HSE06 predicts that Sc6PtTe2 in P-62m has a DOS near E_F (about ±0.2 eV) of 0.844 states/eV per atom.

r2SCAN predicts that Pb3Cd2Se2Te3 in R3m has a mean atomic volume of 29.9 Å3/atom.

r2SCAN predicts that Pt2Cu7 in P-31m has a bulk modulus B_0 of 185 GPa.

r2SCAN gives AgCu in P4/mmm (+2% uniaxial strain along [100], other dimensions held) a mean NN distance of 2.714 Å, a minimum distance from Cu to its nearest neighbors of 2.714 Å and a largest Cu–ligand distance in the first coordination shell of 2.866 Å.

evGW0@PBEsol predicts that Sr2BiI in R-3m has a calculated bandgap energy of 1.85 eV.

PET-OMAD-S (machine-learned potential) predicts that lithium niobite in P6_3/mmc (-1.5% [1-100] uniaxial strain) has a mean atomic volume of 9.3 Å3/atom. Measurements on unstrained LiNbO2 (P63/mmc) find a volume of 9.66 Å³/atom (diffraction).

GFN1-xTB (tight binding) predicts that cubic titanium disulphide in Fd-3m (+1.12% shear, axes [001] and [110]) has an E_strain of 0.182 meV per atom and a shear stress of 0.278 GPa.

r2SCAN predicts that Pb6CdSnSe8 in P2/m has a mean atomic volume of 28.4 Å3/atom.